| crystal | symmetry | theory | E_g (QSGW with vertex corrections) [eV] | smallest direct gap in vertex-corrected quasiparticle self-consistent GW [eV] | observed |
|---|---|---|---|---|---|
| monoclinic Y5ScN6 | C2/m, No. 12 | QSGW with the vertex | 1.58 | 2.08 | - |
| LiAsSe2 | Cc | QSGW with the vertex | 1.57 | 1.64 | band gap 1.11 eV (powder) |
| tetragonal Na2ZnSnS4 | - | QSGW with the vertex | 3.93 | 3.93 | band gap 3.1 eV (tetragonal) |